At the LDA level, the (11-20) surface of BaCa2Sb2 (P-3m1) (10.2 Å film) shows a surface energy σ of 0.68 J m⁻².
At the revPBE+D3(BJ) level, a (100) slab of argutite (GeO2) (6.6 Å slab) shows a calculated direct band gap of 2.469 eV. Experimentally, bulk GeO2 (rutile, P42/mnm) has a band gap of 4.68 eV (10 K, optical absorption).